crystal, symmetry, case, functional, remark, B0 [GPa], experiment
Sc4Ag2HgAl, R-3m, in the unit cell of Sc4Ag2ZnAl, PBEsol, -, 103, -
Bi6TeO12, R-3, -, PBEsol, -, 103, -
CsBaHgBi, F-43m, -, PBEsol, -, 22, -
PtSTe, F-43m, -, HSE06, -, 51, -
PtCuPS2, Cmc21, -, r2SCAN, -, 130, -
MgPd2Ag, Fm-3m, -, MACE-MPA-0 (machine-learned potential), -, 102, -
YSe, P6_3mc, -, BLYP, doubtful: it relaxed to a cell whose proportions differ from the given one's by over 8%, 42, YSe (Fm-3m): bulk modulus = 82 GPa
CaCrO4, Imma, -, PET-OMAD-S (machine-learned potential), -, 39, CaCrO4 (I41/amd): bulk modulus = 103.7 GPa
C4H12F4O2Te2Sn2, P-1, -, rVV10, -, 16, -
Sc4Ir3, R-3m, -, SevenNet-0 (machine-learned potential), -, 120, -
Sc4SnAsTe2, P2/m, -, r2SCAN, -, 70, -
BaInTe2F, P4/mmm, -, PET-MAD-S 1.6 (machine-learned potential), -, 48, -
Be2GeSiBi4, I-4, -, PET-OMat-S (machine-learned potential), -, 45, -
Sr4In6O12S, I-43m, -, PBEsol, -, 66, -
Ag7Al, Pmmm, -, PBEsol, -, 118, -
Cr3Sn, Pm-3n, -, r2SCAN, -, 217, -
V2Mn4GeSi, I4mm, -, PBEsol, -, 240, -
Al5PAs3Sb, Imm2, in the unit cell of Ga5PAs3Sb, PBEsol, -, 74, -
ScAsO4, P2_1/c, -, r2SCAN, -, 207, -
MgCr2O4, Fd-3m, -, PBEsol, not the ground state, 187, "bulk modulus = 189.6 GPa (with its pressure derivative fixed at 4, by X-ray diffraction, on a single crystal)"
ordered Nb0.25Ta0.75B, Pmm2, -, MACE-MPA-0 (machine-learned potential), -, 345, -
IrCu11, C2/m, -, r2SCAN, -, 176, -
Be3HgSe4, P-43m, -, r2SCAN, -, 71, -
Au5In, P2/m, -, r2SCAN, -, 137, -